{"formula": "Co4YSrO7", "sg": "C2, no. 5", "xc": "PBE+U", "magnetic moment [μB/atom]": 0.00}
{"formula": "NdSH", "sg": "P4/nmm", "xc": "LDA (VWN)", "magnetic moment [μB/atom]": 1.01}
{"formula": "FeLaO3", "sg": "R-3c, no. 167", "case": "P = 3 GPa", "xc": "DFT-PBEsol", "magnetic moment [μB/atom]": 0.56, "experimental value": "FeLaO3 (orthorhombic perovskite, Pnma) at ambient pressure: saturation moment per atom 0.0088 μB (single crystal, in a saturating field, weak ferromagnetic moment of canted antiferromagnet, bulk)"}
{"formula": "Ba2TaRuO6", "sg": "P4/mmm", "xc": "rSCAN", "magnetic moment [μB/atom]": 0.11}
{"formula": "MoV2WO10", "sg": "P-4, no. 81", "case": "+2% [100] uniaxial strain, lateral dimensions fixed", "xc": "DFT-r2SCAN", "magnetic moment [μB/atom]": 0.14}
{"formula": "Ni2Pd3CoFe2", "sg": "Pmmm, no. 47", "xc": "optB88-vdW", "magnetic moment [μB/atom]": 1.23}
{"formula": "AlFe", "sg": "Pm-3m, no. 221", "case": "+1.6% (001) biaxial strain", "xc": "revPBE", "magnetic moment [μB/atom]": 0.37}
{"formula": "FeCo2Si", "sg": "Fm-3m, no. 225", "xc": "WC", "magnetic moment [μB/atom]": 1.30, "experimental value": "saturation moment per atom 1.5 μB (Heusler L2_1, low temperature magnetometry)"}
{"formula": "Ag6Mo", "sg": "Fm-3m, no. 225", "case": "-1% [111] uniaxial strain", "xc": "DFT-PBEsol", "magnetic moment [μB/atom]": 0.58}
{"formula": "BaCaMn2O6", "sg": "P-6m2", "case": "on the lattice of BaSrMn2O6", "xc": "DFT (LDA)", "magnetic moment [μB/atom]": 0.58}
{"formula": "NiPS3", "sg": "C2/m, no. 12", "case": "+1% (001) biaxial strain, out-of-plane dimension fixed", "xc": "DFT (LDA)", "magnetic moment [μB/atom]": 0.00}
{"formula": "Gd3CSb", "sg": "Pm-3m, no. 221", "case": "+2.25% shear, axes [110] and [001]", "xc": "DFT-PBE", "magnetic moment [μB/atom]": 4.29}
{"formula": "Sn2Ru3", "sg": "R-3m, no. 166", "xc": "DFT-PBEsol", "magnetic moment [μB/atom]": 0.19}
{"formula": "Mn2CoO5", "sg": "Amm2, no. 38", "xc": "PBE+U", "magnetic moment [μB/atom]": 0.75}
{"formula": "inverse Heusler NiMn2Si", "xc": "DFT-PBE", "remark": "not the ground state", "magnetic moment [μB/atom]": 0.95}
{"formula": "PtFe", "sg": "R-3m, no. 166", "xc": "DFT-PBEsol", "magnetic moment [μB/atom]": 1.57, "experimental value": "PtFe (L1_0, P4/mmm): saturation moment per atom 1.7 μB (approximate value, magnetometry)"}
{"formula": "CuMgO2", "sg": "P3m1, no. 156", "xc": "DFT-PBEsol", "remark": "doubtful", "magnetic moment [μB/atom]": 0.15}
{"formula": "MnCd5S5Se", "sg": "P3m1, no. 156", "case": "P = 0.5 GPa", "xc": "r2SCAN+rVV10", "magnetic moment [μB/atom]": 0.42}
{"formula": "VBa3O4F", "sg": "I4/mcm, no. 140", "xc": "DFT-r2SCAN", "magnetic moment [μB/atom]": 0.22}
{"formula": "WVSe4", "sg": "P-6m2, no. 187", "xc": "rev-vdW-DF2", "magnetic moment [μB/atom]": 0.14}
{"formula": "Ni9PtFeMn", "sg": "P4mm, no. 99", "case": "-2.4% (110) biaxial strain", "xc": "DFT-PBE", "magnetic moment [μB/atom]": 0.96}
{"formula": "CaCo4O8", "sg": "R-3m", "case": "-1% uniaxial strain along [0001]", "xc": "DFT-PBEsol", "magnetic moment [μB/atom]": 0.15}
{"formula": "murashkoite (FeP)", "case": "+3.38% shear, axes [010] and [001]", "xc": "DFT-PBE", "magnetic moment [μB/atom]": 0.00}
{"formula": "NiAuO2", "sg": "P6_3/mmc, no. 194", "xc": "DFT-PBEsol", "magnetic moment [μB/atom]": 0.17}
{"formula": "CoIr", "sg": "P-3m1", "xc": "DFT-PBEsol", "magnetic moment [μB/atom]": 0.81}
{"formula": "AlRuCo", "sg": "F-43m, no. 216", "xc": "DFT-r2SCAN", "magnetic moment [μB/atom]": 0.90}
{"formula": "SnMn2V", "sg": "Fm-3m, no. 225", "xc": "DFT-PBE", "remark": "doubtful", "magnetic moment [μB/atom]": 0.25}
{"formula": "half-Heusler MnIrSb", "sg": "F-43m, no. 216", "xc": "DFT-PBE", "magnetic moment [μB/atom]": 1.07, "experimental value": "saturation moment per atom 1.27 μB (C1_b half-Heusler)"}
{"formula": "VZr3S8", "case": "ultrathin sheet", "xc": "DFT-PBEsol", "magnetic moment [μB/atom]": 0.08}
{"formula": "Co2La2O3Se2", "sg": "I4/mmm, no. 139", "case": "FM ordering", "xc": "rSCAN", "magnetic moment [μB/atom]": 0.67}
{"formula": "PtVSi", "sg": "F-43m, no. 216", "case": "using the TaPtSi cell parameters", "xc": "DFT-PBE", "magnetic moment [μB/atom]": 0.33}
{"formula": "VHfSe2Te2", "case": "ultrathin sheet", "xc": "DFT (LDA)", "magnetic moment [μB/atom]": 0.21}